Simulation summary

## strontium peroxide in Pa-3
hybrid DFT (HSE06) results
computed direct band gap: 5.20 eV

## Ca2AgNi2As3O12 in P2_1/c
r2SCAN+U results
computed direct band gap: 2.69 eV

## Mg4Nb2O9 in P-3c1
hybrid DFT (HSE06) results
computed direct band gap: 5.27 eV

## AlVO4 in I41md
hybrid DFT (HSE06) results
computed direct band gap: 2.12 eV

## ZrC2N4 in Pbcn
hybrid DFT (HSE06) results
computed direct band gap: 3.80 eV

## Th4TiGe4MoN14 in P-4
hybrid DFT (HSE06) results
computed direct band gap: 3.08 eV
computed E_g^SOC: 2.94 eV
density: 7.61 g/cm3
energy above the lowest-energy combination of other phases: 45 meV atom⁻¹

## barium gallium nitride (Ba3Ga3N5) in P-1
hybrid DFT (HSE06) results
computed direct band gap: 2.47 eV
computed E_g^SOC: 2.36 eV
density: 6.18 g/cm3
energy above the lowest-energy combination of other phases: 24 meV atom⁻¹
experiment: Ba3Ga3N5 (monoclinic, C2/c): density 6.004 g/cm³ (calculated from X-ray cell)

## Pm2GeO5 in P2_1/c
hybrid DFT (HSE06) results
remark: 4f levels left out
computed direct band gap: 5.67 eV

## SiO2 in P42/nmc
hybrid DFT (HSE06) results
computed direct band gap: 6.78 eV
experiment: SiO2 (P42/mnm): optical gap 8.75 eV (single crystal, 290 K, optical absorption threshold)

## MoP2S2 in P3m1
hybrid DFT (HSE06) results
computed direct band gap: 1.99 eV

## TlCuCd2Sb2S6 in I-42m
hybrid DFT (HSE06) results
computed direct band gap: 2.25 eV
computed E_g^SOC: 2.06 eV

## lanthanum scandium aluminum oxide (La3ScAl2O9) in P-3c1
hybrid DFT (HSE06) results
computed direct band gap: 5.82 eV
computed E_g^SOC: 5.79 eV